DFT results

Sn3Si5 (R3m), at 4 GPa
functional: r2SCAN
unit-cell parameter a: 4.080 angstrom
c lattice constant: 40.13 angstrom
D$_{calc}$: 4.276 g/cc
average nearest-neighbour interatomic distance: 2.463 angstrom
shortest Sn–neighbor distance in the first coordination shell: 2.524 angstrom
d$_{max}$ from Sn to its first coordination shell: 2.567 angstrom

Ag2HgGeS4 (I-42m)
functional: r2SCAN
unit-cell parameter a: 5.629 angstrom
c lattice constant: 11.69 angstrom
D$_{calc}$: 5.533 g/cc
average nearest-neighbour interatomic distance: 2.357 angstrom
S–neighbour distance averaged over the 4 closest atoms: 2.476 angstrom
measured: Ag2HgGeS4 (orthorhombic): density 5.629 g/cm³ (X-ray density)

Ga$_4$NP$_3$ (No. 115)
functional: r2SCAN
unit-cell parameter a: 3.704 angstrom
c lattice constant: 10.34 angstrom
D$_{calc}$: 4.518 g/cc
average nearest-neighbour interatomic distance: 2.234 angstrom

wurtzite cadmium(II) telluride (No. 186), biaxially strained by -0.75% in the (11-20) plane
functional: r2SCAN
unit-cell parameter a: 4.615 angstrom
c lattice constant: 7.540 angstrom
D$_{calc}$: 5.688 g/cc
average nearest-neighbour interatomic distance: 2.830 angstrom
shortest Cd–neighbor distance in the first coordination shell: 2.830 angstrom
d$_{max}$ from Cd to its first coordination shell: 2.836 angstrom
measured: unstrained CdTe (P63mc): a = 4.57, c = 7.47 Å; unstrained CdTe (wurtzite, P63mc): density 5.9 g/cm³ (300 K)

Ga2PN (P4/mmm), -1.2% biaxial strain in the (001) plane
functional: r2SCAN
unit-cell parameter a: 3.316 angstrom
c lattice constant: 4.765 angstrom
D$_{calc}$: 5.844 g/cc
average nearest-neighbour interatomic distance: 2.345 angstrom
shortest P–neighbor distance in the first coordination shell: 2.345 angstrom
d$_{max}$ from P to its first coordination shell: 2.382 angstrom

ordered In$_{0.25}$Ga$_{0.75}$P (No. 6), at a pressure of 6 GPa
functional: HSE06
unit-cell parameter a: 6.344 angstrom
unit cell dimension b: 3.837 angstrom
c lattice constant: 6.676 angstrom
D$_{calc}$: 4.576 g/cc
average nearest-neighbour interatomic distance: 2.335 angstrom
shortest In–neighbor distance in the first coordination shell: 2.449 angstrom

WTiCN (No. 160), at a pressure of 7.5 GPa
functional: r2SCAN
unit-cell parameter a: 3.018 angstrom
c lattice constant: 14.95 angstrom
D$_{calc}$: 10.89 g/cc
average nearest-neighbour interatomic distance: 2.110 angstrom
average W-site bond length (6 nearest neighbors): 2.157 angstrom

Ni$_4$Au (No. 166)
functional: r2SCAN
unit-cell parameter a: 2.620 angstrom
c lattice constant: 30.95 angstrom
D$_{calc}$: 11.69 g/cc
average nearest-neighbour interatomic distance: 2.471 angstrom
shortest Ni–neighbor distance in the first coordination shell: 2.433 angstrom
d$_{max}$ from Ni to its first coordination shell: 2.742 angstrom